First-principles data

With PBEsol, we obtain for As2NiSn (R3m) a density of states within about 0.2 eV of the Fermi level of 0.627 states/eV per atom and a mean Fermi velocity of 5.163 10⁵ m/s.

Calculations on CaCoFeSb2 (I-4m2) with PBE (remark: not the ground state) yield a density of 6.400 g/cm³, a mean distance to the nearest neighbour of 2.683 Å, a lattice constant a of 4.350 Å, a lattice constant c of 10.92 Å and a mean distance from the Sb site to its 4 nearest neighbours of 2.497 Å.

Calculations on SnPb2S3 (I4/mmm) (-0.75% uniaxial strain along [001]) with PBE yield an energy relative to the unstrained cell of 0.592 meV/atom and a uniaxial stress, positive in tension of -0.957 GPa.

Calculations on CuZr2 (I4/mcm) with PET-OMat-S (machine-learned potential) yield a formation energy of -0.1 eV/atom. Experiment gives CuZr2 (I4/mmm) a formation enthalpy of -32.85 kJ/mol, or -0.1135 eV/atom (high-temperature calorimetry).

With PBE, we obtain for Heusler GeMnNi2 (Fm-3m) a density of 8.312 g/cm³, a mean distance to the nearest neighbour of 2.514 Å, a lattice constant a of 5.806 Å and a mean distance from the Ni site to its 8 nearest neighbours of 2.514 Å. In experiments on it, a = 5.822 Å (L2_1 Heusler, cubic, 300 K, x-ray diffraction).

Calculations on BrMgPV (Pmm2) with PBEsol yield a volume of 24 Å³/atom.

Calculations on MnS (manganese sulfide) (Fm-3m) with PBEsol (remark: not the ground state) yield a density of states within about 0.2 eV of the Fermi level of 0.621 states/eV per atom, a mean Fermi velocity of 5.740 10⁵ m/s, a spin polarisation near the Fermi level of -20.69 % and a largest spin moment on one atom of 3.831 μB. Experimentally, it has an ordered moment of 4.54 μB (for Mn, at 4.2 K, by neutron diffraction).

Calculations on PbZnSiSe4 (I-4) with PBEsol yield a formation energy of -0.4 eV/atom.

With r2SCAN, we obtain for Sn2SSe3 (P-3m1) (remark: doubtful) a density of states within about 0.4 eV of the Fermi level of 0.352 states/eV per atom.

Calculations on BiLiO6TiZr (Cm) with PBE yield a hole mass (harmonic mean over directions) of 1.864 m_e.

With r2SCAN, we obtain for a two-dimensional (2D) nanosheet of PtS4Sn (uniaxial Δa/a0 = +3% at fixed transverse dimensions, with a the shortest lattice vector) (remark: doubtful) a hole mass (harmonic mean over directions) of 0.516 m_e.

Calculations on BeSeTeZn (P3m1) with PW91 yield an electron effective mass of 0.14 m_e.